First-principles data

Crystal  Space group  System  Functional  Remark  Result  measured
SiO<sub>2</sub>  P1  -  HSE06 hybrid DFT  -  calculated minimum direct band gap 7.570 eV  SiO2 (P42/mnm): optical gap 8.75 eV (single crystal, 290 K, optical absorption threshold)
Ag<sub>5</sub>Mn<sub>2</sub>Sb  I4mm  -  SevenNet-0 (machine-learned potential)  doubtful: it relaxed to a cell whose proportions differ from the given one's by over 8%  atomic volume 18.4 Å³/atom  -
In<sub>5</sub>N<sub>2</sub>Sb<sub>3</sub>  Imm2  uniaxial strain ∥ [010]: +1.6%  GGA-PBEsol  -  density of states within about 0.2 eV of the Fermi energy 0.269 states/eV per atom; strain energy 1.853 meV/atom; uniaxial tensile stress (negative in compression) 1.632 GPa  -
arsenopyrite-type IrN<sub>2</sub>  -  -0.75% (100) biaxial strain  GGA-PBEsol  -  atomic volume 9.0 Å³/atom  -